{"formula": "tetragonal CoNi3", "sg": "I4/mmm", "xc": "GAM", "volume [Å³ per atom]": 11.0}
{"formula": "orthorhombic Sn3Si2Ge", "sg": "Imm2", "case": "-0.5% equibiaxial strain in (001)", "xc": "PET-OMat-S+D3(BJ) (machine-learned potential)", "volume [Å³ per atom]": 27.3}
{"formula": "monoclinic P2SSe2", "sg": "C2/m", "xc": "GW (G0W0@r2SCAN)", "calculated smallest direct gap [eV]": 0.975}
{"formula": "Sc2Se2Te", "sg": "Immm", "xc": "GW (G0W0@r2SCAN)", "calculated smallest direct gap [eV]": 2.464}
{"formula": "orthorhombic BaMg2S3", "sg": "Immm", "xc": "evGW0@PBEsol", "calculated smallest direct gap [eV]": 3.899}
{"formula": "rhombohedral BaZrP2", "sg": "R-3m", "xc": "HSE06", "density of states within about 0.2 eV of the Fermi level [states/eV per atom]": 0.100}
{"formula": "tetragonal BeInAlS4", "sg": "I-4", "xc": "r2SCAN", "remark": "doubtful", "hole mass (harmonic mean over directions) [m_e]": 1.937}
{"formula": "hexagonal NaAgLiSb", "sg": "P63mc", "xc": "PET-OMat-S (machine-learned potential)", "remark": "doubtful: the cell and its end members may not have kept one structure", "energy of mixing from Na2LiSb and Ag2LiSb in the P63/mmc structure [meV/atom]": -6.942}
{"formula": "trigonal Sc5FeS6", "sg": "P-31m", "xc": "PBEsol", "remark": "not the ground state", "lowest optical phonon at the zone centre (negative if imaginary) [cm⁻¹]": -62.62}
{"formula": "ScAs3Se4Te2", "sg": "Cm", "case": "on the lattice of ScSb3Se4Te2", "xc": "MACE-MPA-0+D3(BJ) (machine-learned potential)", "remark": "without LO-TO splitting", "highest zone-center phonon frequency [cm⁻¹]": 239}
{"formula": "chalcopyrite copper aluminum diselenide", "sg": "I-42d", "xc": "rVV10", "remark": "without LO-TO splitting", "highest zone-center phonon frequency [cm⁻¹]": 345}
{"formula": "Ba2AuCu", "sg": "Amm2", "xc": "r2SCAN", "density [g/cm³]": 6.689, "mean distance to the nearest neighbour [Å]": 3.038, "lattice constant a [Å]": 4.669, "lattice constant b [Å]": 4.609, "lattice constant c [Å]": 12.35, "mean distance from the Ba site to its 7 nearest neighbours [Å]": 3.448}
{"formula": "tetragonal Cd3BeN2O", "sg": "P4/mmm", "xc": "SevenNet-0 (machine-learned potential)", "lowest optical phonon at the zone centre (negative if imaginary) [cm⁻¹]": 62.58}
{"formula": "cubic Ag3VTe4", "sg": "P-43m", "case": "-1% equibiaxial strain in (110)", "xc": "HISS", "remark": "doubtful: the k-points may have missed a band edge, or a crossing of bands", "calculated band gap [eV]": 1.45}
{"formula": "rhombohedral Cd4MnSeTe4", "sg": "R3m", "xc": "HSE12s", "remark": "not the ground state", "net magnetic moment [μB per atom]": 0.50}
{"formula": "rhombohedral Ca2AuO2I", "sg": "R-3m", "xc": "PBEsol", "static dielectric constant": 9.9}
{"formula": "tetragonal CaCo2SiP", "sg": "I4mm", "xc": "PBEsol", "resistivity at 300 K [μΩ cm]": 19.2}
{"formula": "wurtz-stannite MnCu2SiS4", "expt.": "ordered moment = 4.1 μB (for Mn, give or take 0.1, at 2 K, by neutron diffraction, on a powder)", "xc": "PBEsol+SOC", "largest spin moment on one atom [μB]": 4.205, "largest orbital moment on one atom, in size [μB]": 0.004}
{"formula": "rhombohedral ordered Mg0.8Zn0.2S", "sg": "R-3m", "xc": "TASK", "mean electron effective mass [electron masses]": 0.45}
{"formula": "rhombohedral Mg2IrCu3", "sg": "R-3m", "xc": "SevenNet-0 (machine-learned potential)", "bulk modulus [GPa]": 121}
{"formula": "trigonal Al2BAs3", "sg": "P3m1", "case": "uniaxially strained by +1% along [0001]", "xc": "HSE06", "calculated smallest direct gap [eV]": 1.223}
{"formula": "cubic Ba2AuP", "sg": "Fm-3m", "case": "-0.75% equibiaxial strain in (111)", "xc": "LDA", "calculated smallest direct gap [eV]": 0.769}
{"formula": "orthorhombic ordered Mg0.25Cd0.75S0.5Te0.5", "sg": "Amm2", "xc": "HSE06", "calculated band gap [eV]": 1.64}
{"formula": "MgHg2S3", "sg": "Cmc21", "xc": "HSE06", "calculated band gap [eV]": 1.72}